Simulation summary

orthorhombic Sr$_{2}$SnS$_{4}$ in Ama2 by HSE06 -> enthalpy of formation -1.5 eV per atom
LiNb2O5 in P-1 by r²SCAN -> average volume per atom 11 Å^3/atom
hexagonal Al$_{4}$GeC$_{4}$ in P6$_{3}$mc by r²SCAN+rVV10 -> enthalpy of formation -0.1 eV per atom
monoclinic RaZr$_{2}$O$_{5}$ in C2/m by HSE06 -> computed band-gap energy 4.6 eV
olivine-type Mg$_{2}$SiSe$_{4}$ by HSE06 -> computed direct band gap 3.08 eV, ρ$_{calc}$ 3.97 g/cm³, E$_{hull}$ (compound itself excluded from the hull) -9 meV atom⁻¹
rhombohedral Hf$_{2}$MoCr$_{3}$ in R-3m by optB88-vdW -> computed band-gap energy 0.0 eV
monoclinic TiNbSbO$_{6}$ in Cc by r²SCAN -> average volume per atom 12 Å^3/atom
pyrochlore Ca$_{2}$Ta$_{2}$O$_{7}$ by HSE06 -> a-axis lattice thermal conductivity at 300 K (BTE, HSE06) 3.20 W/m·K, HSE06-BTE κ$_{l}$ ∥ b at 300 K 3.20 W/m·K, lattice part of the thermal conductivity parallel to c at 300 K (Boltzmann transport theory, HSE06 hybrid DFT) 3.20 W/m·K, phonon MFP at 50% of cumulative κ$_{L}$ at 300 K from the HSE06 Boltzmann transport equation 12.4 nm, directionally averaged lattice thermal conductivity κ$_{L}$ of the isotopically pure crystal at 300 K from the HSE06 phonon BTE 3.21 W/m·K, relative contribution of four-phonon processes to the scattering of heat-carrying modes at 300 K, from the Boltzmann transport equation with HSE06 18.4 %
orthorhombic CaB$_{2}$O$_{4}$ in Pbcn by r²SCAN0 -> optical dielectric constant 2.58, lowest optical phonon frequency at Γ 77 cm^-1, highest phonon frequency at Γ with the non-analytical term correction 1654 cm^-1
tetragonal BiCuOSe in P4/nmm by r²SCAN -> bulk modulus 86 GPa; vs experiment: bulk modulus = 83 GPa (powder, synchrotron XRD in diamond anvil cell)
monoclinic CrPSe$_{2}$S$_{2}$ in C2/m by r²SCAN+rVV10 -> modulus of rigidity (G) 16 GPa, Young's modulus 41 GPa
monoclinic Sc$_{3}$ReO in C2/m by r²SCAN -> magnetization M 0.0 μ_B/atom